Benchmark for C5H6Cl3GeN (P21/c)

### Volume
| source | value | notes |
|---|---|---|
| r2SCAN+rVV10 | 13.8 Å³/atom | calculated |
| experiment | 14.31 Å³/atom | 143 K, diffraction |